DFT results

1. ZnNiSb2O5 [No. 1]: r2SCAN+U+rVV10 atomic volume 14.5 Å³/atom
2. AlB2-type MnB2 [P6/mmm]: r²SCAN theoretical band-gap energy 0.00 eV [observed: band gap 0 eV (a metal, no gap)]
3. SrHgSb2O7 [No. 74]: G0W0 from r2SCAN, before the exciton theoretical G0W0 band gap without excitonic effects 2.40 eV
4. (150) titanium(III) oxide surface [No. 71]: r²SCAN workfunction 2.83 eV [observed: Ti2O3 (R-3c): work function 3.9 eV (single crystal, (10-12) face, UHV cleaved)]
5. BaFe2(PO4)2 [P1]: r2SCAN+U mass per unit volume 4.51 g/cm^3, energy above the lowest-energy combination of other phases -15 meV/atom
6. ramsdellite MnO2 [Pnma]: r2SCAN+U net magnetization μ_0M due to spin canting 0.7 mT
7. SnN2O6 [No. 11]: r2SCAN+rVV10 net magnetic moment μ 0.00 μB/atom
8. cubic CsGeI3 [Pm-3m]: HSE theoretical smallest direct band-gap energy Eg,dir 0.86 eV [observed: CsGeI3 (R3m): band gap 1.6 eV]